Calculated properties

According to r²SCAN, Ta2Nb5V in I4/mmm has a net moment of 0.00 μB per atom. At the r²SCAN+rVV10 level, Li2CaIrCl8 in P-1 shows a net moment of 0.00 μB per atom. According to r²SCAN, VCoRhCu in F-43m has a net moment of 0.00 μB per atom. According to r²SCAN, Cs3Ag2HgF9 in P-3m1 has a net moment of 0.00 μB per atom. According to r²SCAN+U, Mn4CrF10 in R-3m has a net moment of 0.00 μB per atom. Measurements on Gd3CoNi (C2/m) find a net moment of 4.42 μB/atom (in a field of 70 kOe, at 5 K, by magnetisation measurements, on a polycrystal). At the r²SCAN level, Gd3CoNi in C2/m shows a net moment of 4.47 μB per atom. According to r²SCAN, Fe2Ga3 in P-3m1 has a net moment of 0.00 μB per atom. According to r²SCAN+U, NiRhO2 in R-3m has a net moment of 0.06 μB per atom.